Formula & Symmetry & System & observed & Theory & Remark & Result \\
\hline
Ba2HfZrO6 & P4/mmm & N substituting for O (next to 1 Hf and 1 Zr), 8.33% N & - & GGA-PBEsol & - & net spin magnetisation per cell 1.001 μB; maximum local spin moment 0.495 μB \\
ordered Ta0.25Nb0.75S2 & P2/m & neutral S vacancy (site 1 of 4), 24-atom host supercell & - & PBE+D3(BJ) & - & mean outward NN displacement Δr around the defect 0.275 angstrom; maximum host-atom displacement 0.308 angstrom \\
VNiP & F-43m & (110) surface, d_slab = 5.7 Å & - & GGA-PBEsol & - & average nearest-neighbor distance 2.282 angstrom; distance between the top and bottom atomic planes of the slab 3.877 angstrom; shortest nearest-neighbor distance 2.229 angstrom \\
beta-Nb2N & - & - & formation enthalpy -255.6 kJ/mol (298.15 K, combustion bomb calorimetry) & GGA-PBEsol & doubtful: it includes the strain energy of another functional's geometry & formation enthalpy -1.09 eV atom⁻¹ \\
D03 CrFe3 & - & - & - & GGA-PBE & doubtful & electronic density of states near the Fermi level (within about 0.4 eV) 1.083 states/eV per atom; electron spin polarization in an energy window around E_F 10.10 %; maximum local spin moment 2.316 μB; intraband plasma frequency ω_p (isotropic average) 4.509 eV; product of resistivity and electron mean free path, averaged over directions 7.442 10⁻¹⁶ Ω m²; mixing energy relative to Cr and Fe in the Im-3m structure 59.54 meV per atom \\
monoclinic Ga2O3 & - & (100) surface, d_slab = 17.9 Å & electron affinity 4 eV (single crystal, (100) face, photoemission spectroscopy) & PBE+D3(BJ) & - & EA 4.96 eV \\
PbBi & - & thin (010)-oriented layer, ≈13-Å-thick layer with the outermost Pb substituted by Sn, indices in the ordered crystal's lattice basis & - & GGA-PBE & - & work function φ 3.91 eV \\
ordered W0.5Mo0.5Te2 & C2/m & - & - & PET-OMAD-S (machine-learned potential) & doubtful: it includes the strain energy of another functional's geometry & formation enthalpy -0.15 eV atom⁻¹ \\
monoclinic InGaO3 & C2/m & - & InGaO3 (P63/mmc): volume 11.42 Å³/atom (diffraction) & MACE-MPA-0 (machine-learned potential) & - & average volume per atom 12.9 A^3/atom \\
SrTiO3 & R3m & - & - & GGA-PBEsol & - & ω_max(Γ) of the simulation cell 831.3 cm⁻¹ \\
ordered Sn0.25Si0.25Ge0.5 & P3m1 & Sb on the Sn site, +2% biaxial strain in the (0001) plane, 1/9 doping & - & LDA & doubtful & electronic density of states near the Fermi level (within about 0.4 eV) 0.153 states/eV per atom \\
ZnTe & F-43m & (110) surface, d_slab = 4.4 Å & surface energy 0.56 J/m² ((110) face, fracture energy, fracture experiments) & GGA-PBEsol & doubtful: it includes the strain energy of another functional's geometry & surface energy γ 0.28 J m⁻² \\
CsCl-type CsAu & - & (110) surface, d_slab = 6.2 Å & CsAu (Pm-3m): electron affinity 1.4 eV & GGA-PBEsol & - & EA 2.10 eV \\
BiSb3S3Te3 & - & Sn on the Sb site (site 2 of 3) in a sheet, substituted fraction x = 1/6 & - & LAK & doubtful: it includes the strain energy of another functional's geometry & substitutional energy -0.11 eV \\
ZrSeTe & P3m1 & sheet, 1 layer & - & LDA & - & work function φ 5.13 eV \\
AgCuAl2 & P4mm & - & - & GGA-PBEsol & - & electronic density of states near the Fermi level (within about 0.2 eV) 0.370 states/eV per atom \\
VSe2 & P-3m1 & - & - & GGA-PBEsol & - & net spin moment 0.12 μB per atom \\
Cd2AsBr & R3m & two-dimensional (2D) nanosheet, number of layers: 4 & - & PBE+D3(BJ) & doubtful & work function φ 4.61 eV \\
RbO3Cl & R3m & neutral Cl vacancy, 35-atom host supercell & - & GGA-PBE & - & net spin magnetisation per cell 1.001 μB; maximum local spin moment 0.337 μB \\
rutile GeO2 & P4_2/mnm & N on the O site, substituted fraction x = 1/16 & - & GGA-PBE & - & lattice parameter a 4.501 angstrom; c 2.921 angstrom; avg. dopant–NN distance (3 neighbors) 1.942 angstrom; relative change in mean atomic volume 0.866 % \\
Cs2PtBr6 & - & (110) film, about 8 Å thick, with H for the outermost Br & - & HSE & - & theoretical lowest direct band-gap energy E_dir 3.701 eV \\
TaSSe & P3m1 & I substituting for Se (site 4 of 4), 1 in 12 & - & LDA & doubtful: it includes the strain energy of another functional's geometry & substitutional energy -0.41 eV \\
ordered W0.375Mo0.625N & P-6m2 & S on the N site (site 4 of 4), with 12.5% sulfur & - & r²SCAN & - & electronic density of states near the Fermi level (within about 0.4 eV) 0.465 states/eV per atom \\
YSc5N6 & C2/m & (100) surface, d_slab = 20.6 Å & - & GGA-PBE & - & average nearest-neighbor distance 2.240 angstrom; distance between the top and bottom atomic planes of the slab 18.39 angstrom; shortest nearest-neighbor distance 2.190 angstrom \\